r2SCAN+rVV10 run on Tl2HgSiTe4 [I-42m] finished: magnetic moment per atom = 0.00 μB/atom
a test of r2SCAN+U's magnetic order (no splitting calculated) run on Mn3V2SbO12 [#9] finished: mean AM spin splitting at the HSE06 level = 0.000 eV
DFT (r2SCAN) run on Cs2AuSn2 [#82] finished: D_calc = 4.59 g/cm3, decomposition energy (negative if stable) = 74 meV per atom, energy of cohesion = 2.61 eV per atom
r2SCAN+rVV10 run on RbAl3TeO8 [#166] finished: magnetic moment per atom = 0.00 μB/atom
r2SCANh run on ilmenite sodium metabismuthate finished: enthalpy of formation = -1.24 eV per atom
DFT (r2SCAN) run on CaAg6O8 [Fm-3m] finished: magnetic moment per atom = 0.00 μB/atom
hybrid DFT (HSE06) run on calcium silicon nitride [#92] finished: computed smallest valence-to-conduction band separation at the same k-point = 4.44 eV, D_calc = 3.23 g/cm3 [measured: CaSiN2 (orthorhombic, Pbca): optical gap 4.16 eV (powder, diffuse reflection spectrum)]
DFT (r2SCAN) run on OsTeSe [#198] finished: volume per atom = 20.0 Å³/atom
r2SCAN+U run on dilithium manganese silicate [#1] finished: highest magnetic moment on any atom = 4.05 μ_B, saturation magnetisation μ_0M_s = 0.00 T, FM stabilisation energy against the most favourable competing order = -34.3 meV per magnetic atom
DFT (r2SCAN) run on Co2NiPt [#74] finished: D_calc = 12.76 g/cm3, decomposition energy (negative if stable) = 77 meV per atom, energy of cohesion = 4.98 eV per atom, N(E_F) = 0.72 per eV per atom
DFT (r2SCAN) run on LiCo2As2 [#139] finished: G = 34 GPa, elastic modulus = 90 GPa
r2SCAN+U run on NaCo2O4 [#11] finished: computed smallest valence-to-conduction band separation at the same k-point = 1.38 eV
DFT-PBE run on CoMo3N4 [#164] finished: highest magnetic moment on any atom = 1.73 μ_B, saturation magnetisation μ_0M_s = 0.00 T, abs((N_↑ − N_↓)/(N_↑ + N_↓)) at E_F = 0.0 %, FM stabilisation energy against the most favourable competing order = -59 meV per magnetic atom
r2SCAN+U, with Eu²⁺ and U = 5 eV run on cubic EuHfO3 finished: position of the lowest unoccupied 4f level (r2SCAN+U) = 12.2 eV, uppermost filled 4f level position calculated with r2SCAN + Hubbard U = 1.3 eV
r2SCAN+rVV10 run on LiRaAs [#194] finished: magnetic moment per atom = 0.00 μB/atom
r2SCAN+U run on NiFeVO5 [C2/c] finished: magnetic moment per atom = 0.00 μB/atom
DFT (r2SCAN) run on NaLaSe2 [#141] finished: computed E_gap = 2.42 eV
DFT (r2SCAN) run on Ti2Ta2AlC3 MAX phase finished: volume per atom = 12.5 Å³/atom
r2SCAN+rVV10 run on AgBi2O2Cl3 [#129] finished: volume per atom = 19.3 Å³/atom
DFT-PBE run on LaRh3 [#166] finished: volume per atom = 18.4 Å³/atom [measured: volume 18.06 Å³/atom (diffraction)]
DFT (r2SCAN) run on Ir2B3 [#194], without spin polarization finished: G = 110 GPa, elastic modulus = 295 GPa
r2SCAN+D3 run on CaF2·6H2O [P321] finished: D_calc = 1.96 g/cm3, decomposition energy (negative if stable) = 25 meV per atom
r2SCAN+rVV10 run on Sr(OH)F·H2O [Pmc21] finished: magnetic moment per atom = 0.00 μB/atom